Computed values

When cubic Cs2KLaF6 [#225] is calculated with PET-OMat-S (machine-learned potential), the volume is 23.9 Å³/atom.
Measurements on unstrained CdO (Fm-3m) find a volume of 12.95 Å³/atom (diffraction). We ran PET-OMat-S (machine-learned potential) on cubic cadmium oxide [#225] (+1.2% (001) biaxial strain) and found that its volume is 13.8 Å³/atom.
We ran HSE06 hybrid DFT on tetragonal Sc3Ni2Ga [#123] and found that its formation energy is -0.57 eV/atom.
We ran DFT (PBEsol) on tetragonal Ga2PN [#123] (+2.4% (001) biaxial strain) and found that its volume is 13.7 Å³/atom.